First-principles data

Compound  Symmetry  Case  Theory  Remark  Result  measured
NaLiTiTeO6  R3  -  rMS-RPBEl  doubtful: it includes the strain energy of another functional's geometry  formation enthalpy -1.9 eV per atom  -
Au3Ag  P63/mmc  -  MS0  -  formation enthalpy 0.0 eV per atom  -
AuSnSb2(110) surface  I-42d  9.0 Å thick layer  PBEsol  -  surface energy 0.4 J/m2  -
V3Ru2Fe2  -  (0001) thin film, roughly 12 angstroms thick, using the ordered phase's crystallographic axes, outermost iron atoms replaced by copper  r2SCAN  doubtful: the cells may be in different spin or electronic states, so their differences needn't come from the stated change  mean density of states in a window of roughly ±0.2 eV centred on E_F 0.737 states/eV per atom; spin polarization near E_F -23.49 %  -
CaIrNiP2(100) surface  I-4m2  7.9 Å thick layer  r2SCAN  -  electron work function 3.9 eV  -
SiO2  C2  V substituting for Si (site 4 of 4), 5% V  PBEsol  -  net spin magnetic moment per cell 1 μB; largest single-site spin moment (m_max) 0.750 μB  -
ordered InP0.5As0.25Sb0.25  Pm  neutral Sb-on-In antisite (site 7 of 8), 32 atoms/cell  r2SCAN+D4  doubtful  net spin magnetic moment per cell 0.111 μB; largest single-site spin moment (m_max) 0.021 μB  -
Mg3CdZn2O6  P-4m2  -  HSE06  -  calculated maximum gap around the Fermi energy 2.534 eV; calculated HOMO-LUMO gap 2.534 eV  -
Pt5Se8Te2  P-3m1  neutral Se vacancy (site 4 of 4), 45-atom cell  GFN1-xTB (tight binding)  -  mean density of states in a window of roughly ±0.4 eV centred on E_F 0.367 states/eV per atom  -
RbTl2F7  Cmmm  (100) surface, 10.3 Å film  HSE06  -  average nearest-neighbor distance 2.239 Å; distance between the top and bottom atomic planes of the slab 9.679 Å; shortest interatomic contact 2.060 Å  -
YIrGe  Pnma  -  HSE06  -  mean density of states in a window of roughly ±0.4 eV centred on E_F 0.252 states/eV per atom  -
ordered MgS0.2Se0.8(010) surface  Immm  8.1 Å thick layer  r2SCAN+D3(BJ)  -  IP 5.5 eV  -
ordered Ba2Cu2Te0.5S0.5Se2  P-1  -  HSE06  -  average distance from Te to its 2 nearest neighbors 2.658 Å  -
La6PtSe3S2  P-1  neutral Pt-on-La antisite (next to 2 Pt, 1 S and 3 Se), 36 atoms/cell  r2SCAN  -  mean density of states in a window of roughly ±0.4 eV centred on E_F 0.526 states/eV per atom  -
MgRuNiAl(110) surface  F-43m  16.8 Å thick layer  MVS  doubtful  mean density of states in a window of roughly ±0.2 eV centred on E_F 0.567 states/eV per atom  -
Ca2AgIn  Fm-3m  neutral In-on-Ag antisite, 32-atom cell, from the pure elements  BEEF-vdW  doubtful: it includes the strain energy of another functional's geometry  defect formation energy -0.3 eV  -
ordered MoS1.4Se0.2Te0.4  Cm  2D slab, 2-layer stack  SOGGA  doubtful  IP 5.2 eV  -
ordered Sn0.5Ge0.5Se0.875S0.125  P1  -  HSE06  -  calculated E_gap 1.3 eV  -
TiIrSi  P31m  -  PBEsol+DMFT  -  largest persistent d-electron local moment in the paramagnet 0.153 μB; maximum equal-time d-shell moment 1.592 μB  -
Hf2N2Se  Immm  (010) surface, 12.3 Å film  HSE06  -  calculated E_gap 3.1 eV  -
hafnium(IV) nitride (Hf3N4)  C2/m  (001) surface, 5.4 Å thick layer  r2SCAN  -  calculated E_g^dir 2.499 eV  bulk Hf3N4 (I-43d): band gap 1.8 eV (at an unstated temperature, by x-ray absorption and emission)
CaIrO3-type magnesium metasilicate  -  Sb on the Mg site, 1 of 12 replaced  HSE06  -  calculated maximum gap around the Fermi energy 2.831 eV; calculated HOMO-LUMO gap 1.935 eV; net spin magnetic moment per cell 1 μB; largest single-site spin moment (m_max) 0.197 μB  undoped MgSiO3 (enstatite, Pbca): band gap 8.8 eV (300 K, normal-incidence specular reflectance)
Hf2Ti2SnS10  C2/m  2D slab, 1-layer slab  rev-vdW-DF2  doubtful: it includes the strain energy of another functional's geometry  formation enthalpy -1.3 eV per atom  -
Sc2Hf3N4  P-3m1  Pb on the Hf site (3-fold site), 1 of 12 replaced  r2SCAN  -  unit-cell edge length a 3.200 Å; unit cell dimension c 13.11 Å; mean distance between the dopant and its 3 nearest neighbours 2.733 Å; relative change in mean atomic volume 1.138 %  -
Na3NbS2Se2  Fmm2  Bi on the Se site, 1 of 8 replaced  mBEEF  doubtful: it includes the strain energy of another functional's geometry  ΔE_sub 3.3 eV  -
MgAg2In  Fm-3m  (110) surface, 7.0 Å film  PBEsol  -  surface energy 0.8 J/m2  -
Zr2Pt3Se10  C2/m  2D slab, 1-layer slab  HSEsol+SOC  -  calculated E_gap 1.2 eV  -
CaPtP(11-20) surface  P-6m2  10.0 Å thick layer  SevenNet-l3i5 (machine-learned potential)  -  surface energy 0.9 J/m2  -
Co2PtNi2(001) surface  C2/m  8.1 Å thick layer  r2SCAN  -  electron work function 4.3 eV  -
ZnMoO4  C2/m  neutral Zn vacancy (site 2 of 2), 24-atom cell  HSE06  -  calculated maximum gap around the Fermi energy 3.948 eV; calculated HOMO-LUMO gap 3.948 eV  undoped ZnMoO4 (wolframite, P2/c): band gap 3.22 eV
HfPtS4  P-3m1  neutral S-on-Pt antisite, 24 atoms/cell  r2SCAN  -  calculated maximum gap around the Fermi energy 0.211 eV; calculated HOMO-LUMO gap 0.110 eV  -
Zr4GaPN2  P-6m2  (11-20) surface, 8.3 Å film  LDA  -  electron work function 3.5 eV  -